Calculations on Br1 I2 Na3 (P1) (ordering with Cm symmetry, 56% of pairs unlike) with HSE06 (remark: doubtful: it includes the strain energy of another functional's geometry) yield an energy relative to the ordered Imm2 structure of 0.014 meV/atom.
With GGA-PBEsol, we obtain for Al5 Ir3 Rh1 (Imm2) a mean atomic volume of 14.0 Å³/atom.
With rVV10, we obtain for C₆H₁₈BGaO (P2₁/c) (P = 0.5 GPa) a mean atomic volume of 8.1 Å³/atom. As measured, C6H18BGaO (P21/c) at ambient pressure has a volume of 9.26 Å³/atom (190 K, diffraction).
Calculations on Er1 V2 (P6/mmm) with GGA-PBEsol yield a minimum optical phonon frequency ω_min at the Γ point (imaginary modes negative) of -56.22 cm^-1.
With r²SCAN, we obtain for B4 Cr1 Lu1 (Cmmm) a mean atomic volume of 9.3 Å³/atom.
Calculations on C4 Hf1 Nb1 Ta1 W1 (Cm) with HSE06 yield a mean atomic volume of 11.1 Å³/atom.
With r²SCAN, we obtain for magnesium metasilicate post-perovskite (uniaxial strain ∥ [100]: +1.2%) (remark: doubtful) a hole eff. mass (directional harmonic avg.) of 1.181 m_0.
With HSE06+D3(BJ), we obtain for lutetium(III) sulfide (R3̄m) an onset of the high-absorption region (α ≥ 10/μm) of 3.814 eV, an optical reflectivity at a wavelength of 589 nm of 17.92 %, a refractive index n (λ = 589 nm) of 2.468, a 589 nm extinction coefficient of 0.000, a refractive index n (λ = 193 nm) of 2.272 and a 193 nm extinction coefficient of 1.691.
With AM05+U, we obtain for K1 Rb1 Se1 Zn1 (F4̄3m) (at the lattice parameters of RbKZnTe) a bulk elastic modulus of 8 GPa.
Calculations on Ge3 Np1 (P4/mmm) with LDA yield an electronic density of states near the Fermi level (within about 0.4 eV) of 1.388 states/eV per atom and a max. atomic spin moment m_s of 2.918 Bohr magnetons.
Calculations on LaPO4 (I41/a) with r²SCAN yield a theoretical band gap of 5.13 eV. Experimentally, LaPO4 (P21/c) has a band gap of 8.7 eV.
With r²SCAN, we obtain for CuNb (Pm-3m) a bulk elastic modulus of 180 GPa.